First-principles data

Task: estimate the MS-PBEl result for SrPt2Al (space group R-3m).
Answer: electronic DOS in a window of about ±0.2 eV centered on the Fermi energy 0.376 states/eV per atom and average vF 6.203 10⁵ m/s

Q: What does hybrid DFT (HSE06) give for Pb6CdSTe6 (space group R3m) ((0001) plane strained biaxially by +1.5%, remaining dimensions unchanged)?
A: The calculated energy band gap is 1.1 eV.

Q: What does r²SCAN0 give for V2WO8 (space group Cm)?
A: The calculated smallest valence-to-conduction band gap at the same k-point is 4.012 eV.

Task: estimate the DFT (PBEsol) result for ordered Rb0.8K0.2H (space group R-3m).
Answer: lowest Γ-point phonon frequency excluding acoustic modes (imaginary reported as negative) 33.87 cm-1, average electronic part of the relative permittivity 2.943, directionally averaged long-wavelength refractive index 1.715 and birefringence n∥ − n⊥ relative to the optic axis 0.002

Task: estimate the hybrid DFT (HSE06) result for molybdenum.
Answer: electronic DOS in a window of about ±0.4 eV centered on the Fermi energy 0.441 states/eV per atom

Task: estimate the DFT (r2SCAN) result for HfTaIn4 (space group P4/mmm) ((001) biaxial strain, ε = +1%).
Answer: electronic DOS in a window of about ±0.2 eV centered on the Fermi energy 0.463 states/eV per atom, strain energy 2.334 meV per atom and ⟨σ∥⟩ (tension positive) 1.678 GPa

Task: estimate the vdW-DF-cx result for NbNi2 (space group Immm) (+2.4% biaxial strain in the (001) plane).
Answer: electronic DOS in a window of about ±0.2 eV centered on the Fermi energy 0.736 states/eV per atom, average vF 3.841 10⁵ m/s, strain energy 16.91 meV per atom and ⟨σ∥⟩ (tension positive) 8.513 GPa

Task: estimate the DFT (r2SCAN) result for rhombohedral Ca3SiO5 (space group R3m).
Answer: static dielectric constant κ 10

Task: estimate the DFT (PBEsol) result for Ni5AuSn6 (space group R-3).
Answer: electronic DOS in a window of about ±0.4 eV centered on the Fermi energy 0.478 states/eV per atom

Task: estimate the DFT (PBEsol) result for Mg2ZrZn6 (space group P6/mmm).
Answer: lowest Γ-point phonon frequency excluding acoustic modes (imaginary reported as negative) 78.64 cm-1, phonon-limited basal-plane resistivity at 300 K 28.32 μΩ·cm, phonon-induced electrical resistivity in the c direction at 300 K 17.89 μΩ·cm, λe-ph 0.703 and 300 K electron mean free path 4.698 nm

Task: estimate the DFT (r2SCAN) result for Mg3Hg4S5Se2 (space group R3m).
Answer: average volume per atom 26 Å³ per atom

Task: estimate the DFT (PBEsol) result for Li3Cl2At (space group Imm2).
Answer: lowest Γ-point phonon frequency excluding acoustic modes (imaginary reported as negative) 55.74 cm-1, average electronic part of the relative permittivity 3.145 and directionally averaged long-wavelength refractive index 1.774

Q: What does DFT (PBEsol) give for scheelite-type CaMoO4 (space group I41/a) (+1% biaxial strain in the (110) plane) (remark: without LO-TO splitting)?
A: The maximum zone-center phonon frequency (no LO-TO splitting) is 877 cm-1.
Experimentally, unstrained CaMoO4 (I41/a) has a highest zone-centre phonon of 877 cm⁻¹ (Raman spectroscopy).

Task: estimate the PBEsol on HSE06 bands + SOC result for InB3N4 (space group P-43m) ((111) biaxial strain, ε = -1%).
Answer: electron mobility (directional average, 300 K) 88.12 cm²/(V s), electron mobility (strain-plane average, 300 K) 94.60 cm²/(V s) and 300 K electron mobility, perpendicular to the plane of strain 75.15 cm²/(V s)

Q: What does TM give for NbRuRhCu (space group Pmmm)?
A: The average volume per atom is 14 Å³ per atom.

Task: estimate the vdW-DF2 result for NbTiGe (space group I4/mmm) (remark: doubtful: it includes the strain energy of another functional's geometry).
Answer: formation enthalpy -0.3 eV per atom

Q: What does DFT (PBEsol) give for B3N2As (space group I-4m2) (external pressure of 5 GPa)?
A: The average volume per atom is 8 Å³ per atom.

Q: What does DFT (PBEsol) give for CaMnRhAsP (space group Imm2) (remark: doubtful: it relaxed to a cell whose proportions differ from the given one's by over 8%)?
A: The electronic DOS in a window of about ±0.4 eV centered on the Fermi energy is 0.552 states/eV per atom, the highest zone-center phonon frequency of the computed cell is 425.1 cm-1 and the alloy formation enthalpy from the I-4m2 parent compounds CaMnRhP2 and CaMnRhAs2 is -2.269 meV per atom.

Q: What does DFT (r2SCAN) give for Ti4CoCu3 (space group P4mm)?
A: The formation enthalpy is -0.1 eV per atom.

Task: estimate the HISS result for VMnAl2 (space group F-43m).
Answer: average volume per atom 12 Å³ per atom

Q: What does r²SCANh give for AsN (space group Cm)?
A: The calculated smallest valence-to-conduction band gap at the same k-point is 2.929 eV.

Task: estimate the hybrid DFT (HSE06) result for BeHg3TeS3 (space group R3m).
Answer: unit cell dimension a 8.143 Å, cell parameter along the c axis 10.32 Å, crystal density 7.017 g/cm^3, mean distance to the closest neighbouring atom 2.310 Å, shortest Hg–X distance (X in the first shell) 2.489 Å and first-shell Hg bond distance (max.) 2.736 Å

Task: estimate the DSH result for InAl3P2Sb2 (space group Cm) (+2.25% [010]/[001] shear strain).
Answer: calculated smallest valence-to-conduction band gap at the same k-point 1.369 eV

Q: What does SevenNet-0 (machine-learned potential) give for ScCu5 (space group F-43m)?
A: The incompressibility is 113 GPa.

Task: estimate the HSE06+BSE result for TaNO (space group C2/m).
Answer: ground-state direct-exciton binding energy 0.305 eV, optical gap (lowest bright exciton) 3.295 eV and refractive index at 589 nm including excitonic effects 2.776

Q: What does GFN1-xTB (tight binding) give for Pb3SeTe2 (space group Immm) ((001) biaxial strain, ε = -1%)?
A: The strain energy is 3.262 meV per atom and the ⟨σ∥⟩ (tension positive) is -1.843 GPa.

Task: estimate the G0W0+BSE result for NaLiAl2O4 (space group R-3m) (superlattice, 2/2 stacking).
Answer: ground-state direct-exciton binding energy 0.969 eV, optical gap (lowest bright exciton) 7.473 eV and refractive index at 589 nm including excitonic effects 1.697

Task: estimate the DFT (PBEsol) result for NbVN2 (space group P-6) (remark: doubtful).
Answer: resistivity ρ at 300 K 32 μΩ·cm

Q: What does MACE-MPA-0 (machine-learned potential) give for LiCu6Ge (space group P-6m2)?
A: The incompressibility is 106 GPa.

Task: estimate the DFT (r2SCAN) result for Ta5Ge (space group Cmmm) (cell parameters taken from Ta5Sn).
Answer: lowest Γ-point phonon frequency excluding acoustic modes (imaginary reported as negative) 39.11 cm-1

Q: What does DFT (LDA) give for Si4C3Ge (space group I-42m) (+1.6% uniaxial strain along [001])?
A: The strain energy is 2.040 meV per atom and the axial stress under uniaxial loading (tensile positive) is 3.678 GPa.

Q: What does HSEsol give for CoAuSn4 (space group P4/mmm)?
A: The calculated energy band gap is 0.0 eV.